Sr2MgGa3 in Cm
functional: HSE06
formation energy: -0.40 eV per atom

ScP in P-6m2
functional: AM05
formation energy: -1.18 eV per atom
lab value: ScP (Fm-3m): formation enthalpy -343 kJ/mol, or -1.78 eV/atom (298 K, Knudsen effusion at 1767-2209 K)